r²SCAN run on Nb2N3 [P2_1/c, No. 14], NM calculation finished: bulk elastic modulus = 323 GPa; vs measured: Nb2N3 (Pnma): bulk modulus 300 GPa (compression in a diamond anvil cell)
r²SCAN run on Fe2Pd3Ge3 [P6_3/mcm, No. 193] finished: bulk elastic modulus = 134 GPa
GGA-PBEsol run on Nb4Fe2Ge [P6/mmm, No. 191] finished: bulk elastic modulus = 204 GPa
GGA-PBEsol run on ScFe2Ge [P6_3/mmc, No. 194] finished: bulk elastic modulus = 100 GPa
GGA-PBEsol run on Cu7NiAl8S16 [P-4m2, No. 115] finished: bulk elastic modulus = 93 GPa
r2SCAN+U run on CuNi2O3 [C2/c, No. 15] finished: bulk elastic modulus = 194 GPa
GGA-PBEsol run on CaAl2F8 [P21/m] finished: bulk elastic modulus = 50 GPa
r²SCAN run on Mg4Ni2GeO8 [I4/mmm, No. 139] finished: bulk elastic modulus = 163 GPa
r²SCAN run on chalcopyrite BeSiAs2 finished: bulk elastic modulus = 84 GPa
r2SCAN+rVV10 run on NaMnAs [P4/nmm, No. 129] finished: bulk elastic modulus = 42 GPa
r²SCAN run on Sr2CrMn2As2O2 [I4/mmm] finished: bulk elastic modulus = 71 GPa
r²SCAN run on ordered MnCo2Sb0.5As0.5 [P4/mmm, No. 123] finished: bulk elastic modulus = 190 GPa